orthorhombic ZnBe2H6 (Ibam, #72) / DFT-r2SCAN / self-trapping energy for holes 0.62 eV / depth of the hole polaron level 3.43 eV
monoclinic AlInNi15Si7O32 (Cm, #8) / r²SCAN+U / formation energy per atom -2.1 eV per atom
monoclinic NbTiTe4 (P2_1/m, #11) / r²SCAN+D4 / net magnetization 0.0 μB per atom
Cd5Mn(OH)2Cl10 (R-3m) / HSE06+D3 / site magnetic moment (max.) 4.51 μ_B / magnetisation μ_0M 0.14 T
tetragonal SiC3 (I-42d, #122) / r²SCAN+rVV10 / volume per atom 8 A^3/atom
Sc3C2Cl (P-3m1) / r²SCAN+rVV10 / bulk modulus B 112 GPa
Re7CN2 (P3m1) / DFT-r2SCAN / net magnetization 0.0 μB per atom
monoclinic SrCaO4H2 (P2_1/m, #11) / derived from HSE06, and from the study of self-trapping (r²SCAN+rVV10, with the carrier's self-interaction removed) / theoretical band gap E_g less the depth of the STH state 1.65 eV
alpha-Mg2P2O7 (P2_1/c, #14) / DFT-r2SCAN / volume per atom 11 A^3/atom [observed: volume = 10.82 Å³/atom (296 K, diffraction)]
orthorhombic GaAcAs2 (Pnma, #62) / DFT-HSE06 / formation energy per atom -0.9 eV per atom
rhombohedral GaBeAsTe (R3m, #160) / G0W0 with spin-orbit coupling / theoretical band gap E_g 1.8 eV
orthorhombic V2PbO6 (Pbcn, #60) / DFT-r2SCAN / density 5.98 g cm⁻³ / energy of cohesion 5.53 eV per atom [observed: V2PbO6 (Pnma): density = 5.88 g/cm³]
NiAs-type MgSe (P6_3/mmc, #194) / DFT-r2SCAN / ionisation energy of a hydrogen-like donor 29.1 meV / donor Bohr radius 16.8 Å / static relative permittivity ε_r screening a point charge 14.6
orthorhombic W18Si36H (Pmm2, #25), spin polarization neglected / DFT-r2SCAN / density 9.86 g cm⁻³ / energy of cohesion 5.98 eV per atom / DOS at the Fermi level 0.069 per eV per atom
orthorhombic Pb6Cu6Nb9O (Immm, #71) / r²SCAN+U / density 9.63 g cm⁻³ / DOS at the Fermi level 0.52 per eV per atom
tetragonal Al2ZnGeAs4 (I-42m, #121) / DFT-r2SCAN / volume per atom 23 A^3/atom